First-principles data

- Be1 C1 Ho2 O6 (R32): r²SCAN mean atomic volume 12 Å^3/atom
- Os1 Ru1 Si4 Zr4 (Cm): r²SCAN mean atomic volume 17 Å^3/atom
- Ga2 S3 (C2/m), NSP calculation: r²SCAN+rVV10 mean atomic volume 23 Å^3/atom; vs lab value: Ga2 S3 (Cc): volume 21.34 Å³/atom (294 K, diffraction)
- Na2 O4 S1 (I-42m): r²SCAN mean atomic volume 16 Å^3/atom; vs lab value: Na2 O4 S1 (Cmcm): volume 12.57 Å³/atom (diffraction)